Computed values

W2Se3S (Cm), +1.5% biaxial strain in the (100) plane / PET-OMat-S+D3(BJ) (machine-learned potential) / V/N: 19.8 Å³/atom
TaW2MoSe8 (Pmm2), under biaxial strain of +1% in the (010) plane / PBE+D3(BJ) / V/N: 20.5 Å³/atom
GaInO3 (R3c) / DFT (PBEsol) / V/N: 11.1 Å³/atom [experiment: GaInO3 (P63/mmc): volume = 11.42 Å³/atom (diffraction)]
BiSbTe4 (C2/m) / DFT (r2SCAN) / V/N: 33.0 Å³/atom
β-tin(IV) nitride, uniaxially strained by +1.5% along [11-20] / MACE-MPA-0 (machine-learned potential) / V/N: 17.1 Å³/atom
VPt2Se6 (C2/m), under biaxial strain of -3% in the (001) plane / PBE+D3(BJ) / V/N: 19.5 Å³/atom
ordered Sn0.25Si0.25Ge0.5 (P31m), under biaxial strain of +3% in the (0001) plane / DFT (PBEsol) / V/N: 26.1 Å³/atom
SnSi2O6 (C222), P = 2.5 GPa / DFT (r2SCAN) / V/N: 15.7 Å³/atom
Li4PCl (R-3m), under biaxial strain of +2% in the (0001) plane / DFT (PBEsol) / V/N: 18.6 Å³/atom
Th2Sn (I4/mcm) / r2SCAN+SOC / V/N: 31.3 Å³/atom
ordered Zn0.5Cd0.5Te (P-4m2), under biaxial strain of +2.4% in the (001) plane / PET-OMat-S (machine-learned potential) / V/N: 33.4 Å³/atom
cubic aluminum nitride (F-43m) / PBEsol+D3(BJ) / V/N: 10.4 Å³/atom [experiment: AlN (P63mc): volume = 10.43 Å³/atom (diffraction)]
ordered In0.5Ga0.25Al0.25Sb (P3m1) / SevenNet-0 (machine-learned potential) / V/N: 33.3 Å³/atom
W2MoNbSe8 (P3m1), P = 4 GPa / DFT (LDA) / V/N: 18.8 Å³/atom
Mg7Zr (Fm-3m) / DFT (PBE) / V/N: 22.7 Å³/atom
Li2TaNbO6 (Amm2) / PET-OMAD-S (machine-learned potential) / V/N: 13.8 Å³/atom